Calculated properties

Task: estimate the PBEsol result for Cd5 Mg2 Te7 in R3m.
Answer: V/N 33.9 A^3/atom

Q: What does PBEsol give for Ba1 Ni4 O8 in R-3m?
A: The V/N is 13.2 A^3/atom.

Q: What does vdW-DF2 give for MgSiP2 (magnesium silicon diphosphide) in Cm?
A: The V/N is 22.4 A^3/atom.
As measured, MgSiP2 (I-42d) has a volume of 20.65 Å³/atom (diffraction).

Q: What does r²SCAN+rVV10 give for Ni2 Pt7 in P-31m (pressure: 5 GPa)?
A: The V/N is 14.1 A^3/atom.

Task: estimate the PBEsol result for Cl1 La1 Se1 in Pnma.
Answer: V/N 24.3 A^3/atom

Task: estimate the PBEsol result for cubic Sr2IrNiO6.
Answer: V/N 11.8 A^3/atom

Task: estimate the BLYP result for Pt5SiP in P4/mmm.
Answer: V/N 16.4 A^3/atom

Q: What does PBEsol give for Pd1 Pt2 Sc2 Zr1 in C2/c ((001) in-plane biaxial strain of +2%)?
A: The V/N is 18.8 A^3/atom.

Task: estimate the r2SCAN result for LiSbTe2 in R-3m.
Answer: V/N 28.7 A^3/atom

Task: estimate the PET-MAD-S 1.6+D3(BJ) (machine-learned potential) result for Mg8 S1 Se1 Te6 in Pm (under uniaxial strain of -1% in the [010] direction).
Answer: V/N 30.5 A^3/atom

Q: What does PET-OMAD-S (machine-learned potential) give for Nb2 Pd1 in P4/nmm?
A: The V/N is 16.6 A^3/atom.

Q: What does PBEsol give for Ge2 Hg2 P3 Sb1 in C2?
A: The V/N is 24.1 A^3/atom.